First-principles data

Crystal, Space group, Case, Theory, Remark, Result, experiment
MnHgC4N4S4, "I-4, #82", -, HSE06, -, computed largest E_g near the Fermi energy 3.382 eV; computed electronic gap between occupied and empty levels 3.382 eV; maximum site-projected spin moment 4.476 μ_B, -
Mo-Pt compound MoPt3, "Pmmm, #47", -, PBEsol, -, average DOS within approximately ±0.2 eV of the Fermi level 0.718 states/eV per atom; mean Fermi velocity ⟨v_F⟩ 5.324 10⁵ m/s, -
In5Ga2AlN8, P3m1, "Hg substituting for In (site 1 of 5), 1 in 20", HSE06, "doubtful: the k-mesh, or the interpolation on it, may be too coarse", computed largest E_g near the Fermi energy 0.897 eV, -
PbBAsO5, "P31, #144", -, r2SCAN, -, a 7.163 Å; length of lattice vector c 6.942 Å, "a = 7.122, c = 6.935 Å (single crystal, single-crystal X-ray diffraction)"
Hf-Pd-Ag compound HfPd14Ag, "P4/mmm, #123", "neutral Pd vacancy (site 2 of 5), 32-atom cell, μ_i = μ_i(pure element)", HSE06, doubtful: it includes the strain energy of another functional's geometry, formation enthalpy 1.17 eV, -
La4P3F, "Cmmm, #65", "B replacing P (site 1 of 2), substituted fraction x = 1/12", r2SCAN, -, a 8.397 Å; cell parameter along the b axis 11.78 Å; length of lattice vector c 4.213 Å; average distance from the dopant site to its 6 nearest neighbors 2.774 Å; relative change in volume per atom 0.779 %, -
titanium tantalum niobium carbide (TiTaNb2C3), "R3m, #160", "neutral antisite Ta on the Ti sublattice, 28-atom cell, μ_i = μ_i(pure element)", PET-OMAD-S (machine-learned potential), -, formation enthalpy 0.24 eV, -
Sr-Cu compound Sr2Cu, -, "thin (110)-oriented layer, thickness: approx. 8 Å", LDA, -, WF 2.75 eV, -
Mg-Tb compound MgTb, "Pm-3m, #221", "Mn replacing Mg, doped with 12.5% manganese", r2SCAN, -, average DOS within approximately ±0.4 eV of the Fermi level 2.139 states/eV per atom; DOS spin polarization near E_F -58.44 %; net spin magnetization integrated over the cell 56.12 μ_B; maximum site-projected spin moment 6.128 μ_B, -
Mo-W-Al compound MoW6Al, "C2/m, #12", -, HISS, -, computed energy band gap 0.00 eV, -
HfTaAu, P4/nmm, "(100) surface, 5.1 Å film", PBEsol, -, surface energy γ 2.31 J/m2, -
hexagonal Ta2N, "P-31m, #162", "Ag replacing Ta, substituted fraction x = 1/18", r2SCAN+rVV10, -, average DOS within approximately ±0.4 eV of the Fermi level 0.327 states/eV per atom, -
CsRbTc2F12, R-3m, -, PET-MAD-S 1.6 (machine-learned potential), -, bulk modulus 19 GPa, -
CaBiO2Cl, "P21/m, #11", -, HSE06, -, computed minimum direct energy gap 5.019 eV, -
Sc-Ir compound Sc4Ir3, "R-3m, #166", -, PET-OMat-S (machine-learned potential), -, mean atomic volume 18.9 Å³ per atom, -
β-cristobalite SiO2, "I-42d, #122", -, revTPSS, -, heat of formation -2.83 eV atom⁻¹, "SiO2 (phase not stated): formation enthalpy -910.9 kJ/mol, or -3.147 eV/atom (298 K)"
strontium silver telluride (SrAg2Te2), "C2/c, #15", "(001) slab, film 10.1 angstroms in thickness", r2SCAN, -, surface energy γ 0.21 J/m2, -
tantalum platinum telluride (TaPtTe5), "P21/m, #11", "neutral Te vacancy (2-fold site), supercell of 28 atoms", r2SCAN, -, average DOS within approximately ±0.4 eV of the Fermi level 0.325 states/eV per atom, -
molybdenum rhodium phosphide (MoRhP), "Pnma, #62", "neutral Rh vacancy, supercell of 24 atoms", HSE06, -, average DOS within approximately ±0.4 eV of the Fermi level 0.331 states/eV per atom, -
potassium gold selenide (KAuSe), "Cmcm, #63", "(010) slab, film 8.1 angstroms in thickness", HSEsol, -, computed energy band gap 2.89 eV, -
Y2RhPd, P4/mmm, "Pt substituting for Pd, 1 in 8", MACE-MPA-0 (machine-learned potential), -, substitution energy E_sub -0.67 eV, -
Sr-Pt-Ag-Sn compound Sr2Pt3AgSn4, "P-4m2, #115", "neutral Sr vacancy, supercell of 30 atoms", PBEsol, -, average DOS within approximately ±0.4 eV of the Fermi level 0.478 states/eV per atom, -
cobalt indium telluride (CoIn2Te4), "C2, #5", -, PBEsol, doubtful, length of lattice vector c 6.020 Å, -
rubidium potassium rhodium fluoride (Rb2KRhF6), "Fm-3m, #225", "(110) slab, film 12.6 angstroms in thickness", HSE06, -, computed minimum direct energy gap 4.361 eV, -
WC-type RuB(11-20) slab, -, film 5.7 angstroms in thickness, HSE06, doubtful: it includes the strain energy of another functional's geometry, surface energy γ 3.19 J/m2, -
FeCo5Pd2, P3m1, "(11-20) surface, 3.8 Å film", PBEsol, -, average DOS within approximately ±0.2 eV of the Fermi level 1.156 states/eV per atom; DOS spin polarization near E_F -66.45 %; maximum site-projected spin moment 3.040 μ_B, -
SrScAgTe3, Cmcm, -, mTASK, -, threshold energy for strong absorption (10 per micrometer) 2.366 eV; optical reflectivity at a wavelength of 589 nm 27.77 %; index of refraction n for 589 nm light 3.217; k at 589 nm 0.177; index of refraction n for 193 nm light 2.002; k at 193 nm 1.573, -
Sc5Sb4S, "I4/mmm, #139", -, r2SCAN+D3(BJ)-ATM+SOC, doubtful: it includes the strain energy of another functional's geometry, heat of formation -1.32 eV atom⁻¹, -
W-Pt-Ni compound WPtNi, "I4mm, #107", "(100) slab, film 6.8 angstroms in thickness", r2SCAN, -, average DOS within approximately ±0.2 eV of the Fermi level 0.704 states/eV per atom; DOS spin polarization near E_F -9.01 %; maximum site-projected spin moment 0.611 μ_B, -
Hf-Au-Al compound HfAuAl, "P63/mmc, #194", "(11-20) slab, film 6.7 angstroms in thickness", PBEsol, -, WF 4.69 eV, -
γ-GaSe, R3m, -, DSH, -, computed largest E_g near the Fermi energy 2.184 eV; computed electronic gap between occupied and empty levels 2.184 eV, band gap 2.0 eV
Hf7NbRh2Zn2, Cm, close pair, PBEsol, -, average DOS within approximately ±0.4 eV of the Fermi level 0.663 states/eV per atom, -